Calculated properties

Within PET-OMAD-S (machine-learned potential), beta-CdAu ((110) plane strained biaxially by -0.5%) is found to have a volume of 18.2 Å³/atom. Experiment gives unstrained CdAu (Pm-3m) a volume of 18.30 Å³/atom (diffraction).

Within PET-OMat-S (machine-learned potential), PdCoFe<sub>2</sub> in I4/mmm is found to have a volume of 12.7 Å³/atom.